Calculated properties

CsRa4B3N6 in Im-3m by r²SCAN, harmonic -> r2SCAN frequency of the lowest optical mode at Γ (negative values denote imaginary frequencies) -9 cm⁻¹, highest optical phonon frequency at the Gamma point calculated with r2SCAN without LO/TO splitting 1661 cm⁻¹, softest cell-doubling zone-boundary phonon in r2SCAN (imaginary frequencies given as negative) -67 cm⁻¹, softest unstable phonon frequency calculated with the r2SCAN functional (negative, or 0 if there is none) -67 cm⁻¹, r²SCAN maximum phonon frequency ω_max 1710 cm⁻¹
YTiNbMo2O12 in Cm by r²SCAN+rVV10, harmonic -> r2SCAN frequency of the lowest optical mode at Γ (negative values denote imaginary frequencies) 59 cm⁻¹, highest optical phonon frequency at the Gamma point calculated with r2SCAN without LO/TO splitting 1053 cm⁻¹, softest cell-doubling zone-boundary phonon in r2SCAN (imaginary frequencies given as negative) 24 cm⁻¹, softest unstable phonon frequency calculated with the r2SCAN functional (negative, or 0 if there is none) 0 cm⁻¹, r²SCAN maximum phonon frequency ω_max 1062 cm⁻¹, average phonon frequency ⟨ω⟩ calculated with r2SCAN 393 cm⁻¹
S in P4/n by r²SCAN+rVV10, harmonic -> r2SCAN frequency of the lowest optical mode at Γ (negative values denote imaginary frequencies) 17 cm⁻¹, highest optical phonon frequency at the Gamma point calculated with r2SCAN without LO/TO splitting 485 cm⁻¹, softest cell-doubling zone-boundary phonon in r2SCAN (imaginary frequencies given as negative) 24 cm⁻¹, softest unstable phonon frequency calculated with the r2SCAN functional (negative, or 0 if there is none) 0 cm⁻¹, r²SCAN maximum phonon frequency ω_max 485 cm⁻¹, average phonon frequency ⟨ω⟩ calculated with r2SCAN 238 cm⁻¹ [lab value: S (Fddd): highest zone-centre phonon 476.8 cm⁻¹ (vibrational spectroscopy below 20 K)]